Simulation summary

When TlLa₃Ge [P6₃/mmc] is calculated with r2SCAN, the net magnetic moment is 0.0 μB per atom.
We ran r2SCAN on Sn₈HgPd₃ [Pm3̄m] and found that its net magnetic moment is 0.0 μB per atom.
We ran r2SCAN on beta-Ni3Sb [Fm-3m] and found that its net magnetic moment is 0.0 μB per atom.
When Ni₃PbO₆ [C2/m] is calculated with r2SCAN, the net magnetic moment is 0.0 μB per atom.
We ran vdW-DF3-opt2 on GaScBi₂O₆ [R3] and found that its net magnetic moment is 0.0 μB per atom.
When Ta₂O₃I₄ [R3] is calculated with r2SCAN, the net magnetic moment is 0.0 μB per atom.
We ran HSE06 on HgTaNbO6 [Pc] and found that its net magnetic moment is 0.0 μB per atom.
When AuEuAs [P6₃/mmc] is calculated with r2SCAN, the net magnetic moment is 2.3 μB per atom. Experiment gives it a saturation moment per atom of 2.167 μB (in a saturating field, in the basal plane, 2 K, magnetisation isotherm).